LiCa2Ge2 (P4/mbm) was studied in r²SCAN, where its calculated energy gap equals 0.00 eV.

Within r²SCAN, RbTbZnTe3 (Cmcm, orthorhombic) is found to have a crystallographic density D_x of 5.45 g/cm3 and an energy relative to competing phases of -2 meV atom⁻¹.

Within r²SCAN+rVV10, thallium(I) telluride (Fm-3m, cubic) is found to have an average volume per atom of 38.9 A^3/atom. As measured, Tl2Te (C2/c) has a volume of 32.68 Å³/atom (293 K, diffraction).

Within r²SCAN, CsRb2K2Br5 (Immm) is found to have a crystallographic density D_x of 3.17 g/cm3, an energy relative to competing phases of 11 meV atom⁻¹ and an E_coh per atom of 3.04 eV per atom.

tantalum oxide dichloride (C2/m, monoclinic) was studied in PBE, where its average volume per atom equals 24.0 A^3/atom.

Within r²SCAN, NaYSe2 (R-3m, rhombohedral) is found to have a calculated direct band gap of 3.23 eV.

PH2F3 (Cmc21, orthorhombic) was studied in r²SCAN+D4, where its calculated direct band gap equals 7.36 eV.

chromium ferrite (Imma, orthorhombic) was studied in r²SCAN+U, where its average volume per atom equals 10.7 A^3/atom.

Within PBE, cubic perovskite BaMoO3 (Pm-3m) is found to have a crystallographic density D_x of 6.98 g/cm3, an energy relative to competing phases of 20 meV atom⁻¹, an E_coh per atom of 5.90 eV per atom and a DOS at the Fermi level of 0.43 per eV per atom. Experiment gives it a density of 7.08 g/cm³ (cubic perovskite, theoretical density).

Within r²SCAN, ErGaO3 (Cmcm) is found to have a formation energy of -2.97 eV per atom.

Within r²SCAN+rVV10, LiLa(CO3)2 (C2/c) is found to have a rigidity modulus of 37 GPa and a modulus of elasticity of 99 GPa.

Within HSE06, Cs2Al2As2O7 (Imm2, orthorhombic) is found to have a calculated energy gap of 4.86 eV.

MoSi2O5(AsO4) (Ccc2, orthorhombic) was studied in a learned potential, harmonic, on a structure that the potential relaxed and DFT didn't, where its minimum optical mode frequency at Γ from a machine-learning force field (MLFF, imaginary modes negative) equals 40 cm-1, its highest Γ-point phonon frequency without LO-TO splitting (machine-learning potential) equals 1182 cm-1, its MLIP-predicted frequency of the softest cell-doubling mode (negative for an unstable mode) equals 53 cm-1, its largest imaginary phonon frequency from a machine-learning potential (given as negative, 0 if none) equals 0 cm-1, its phonon ω_max (MLIP) equals 1203 cm-1 and its average phonon frequency from a machine-learning interatomic potential equals 496 cm-1.

tin(IV) fluoride (C2/c, monoclinic) was studied in PBE, where its formation energy equals -2.32 eV per atom. When SnF4 (I4/mmm) is measured, the formation enthalpy is -1188 kJ/mol (298.15 K).

Within r²SCAN, VRhAs (Pnma, orthorhombic) is found to have a largest atomic magnetic moment of 1.98 μ_B, a spontaneous magnetization of 0.00 T and an energy of the lowest non-ferromagnetic order relative to the ferromagnetic state of -179 meV per magnetic atom.

Pt2GaI5Cl2 (I41, tetragonal) was studied in HSE06, where its calculated energy gap equals 1.69 eV.